DFT results

We ran r2SCAN+D3(BJ) on germanium nitride (P31c, trigonal) (+2.4% uniaxial strain parallel to [11-20]) and found that its calculated E_gap is 2.6 eV.

We ran DD-RSH-CAM on CsAsF4 (C2) and found that its calculated E_gap is 9.3 eV.

We ran B3PW91 on LiTiIrSn (F-43m) (on the lattice of LiHfIrSn) and found that its calculated E_gap is 2.1 eV.

When Zr₄GeC₂As (P-6m2, hexagonal) is calculated with HSE03, the calculated E_gap is 0.0 eV.

We ran DFT-PBEsol on Mg2CdZnO4 (P-4m2) (+1% biaxial strain in the (001) plane) and found that its calculated E_gap is 1.3 eV.

When GeSi4 (C2/m) is calculated with hybrid DFT (HSE06), the calculated E_gap is 1.1 eV. Experiment gives Si0.8Ge0.2 (alloy, amorphous) an optical gap of 1.62 eV (film, hydrogenated (a-Si1-xGex:H), glow discharge).

When chalcopyrite CuGaSe2 (I-42d) (+0.5% biaxial strain in the (100) plane) is calculated with WC (remark: doubtful: the gap is so narrow that the bands may be crossed or inverted), the calculated E_gap is 0.0 eV. Measurements on unstrained CuGaSe2 (chalcopyrite, I-42d) find a band gap of 1.7 eV.

When Mg₅ZnS₂Te₄ (P3m1, trigonal) (+2.4% isotropic strain within the (0001) plane) is calculated with hybrid DFT (HSE06), the calculated E_gap is 2.5 eV.

When potassium fluoride (Fm-3m, cubic) is calculated with DFT (r2SCAN), the calculated E_gap is 6.9 eV. Experimentally, KF (Fm-3m) has a band gap of 10.8 eV.

We ran HSEsol on KNaIn2Si2 (P4mm) and found that its calculated E_gap is 0.0 eV.

When magnesium pyrovanadate (P-1, triclinic) (uniaxial ε_[100] = +1.6%, ε_⊥ = 0) is calculated with hybrid DFT (HSE06), the calculated E_gap is 4.3 eV.

When La3YSc4Sb4 (I4mm) (+5.4% shear strain between [001] and [100]) is calculated with MVS, the calculated E_gap is 0.0 eV.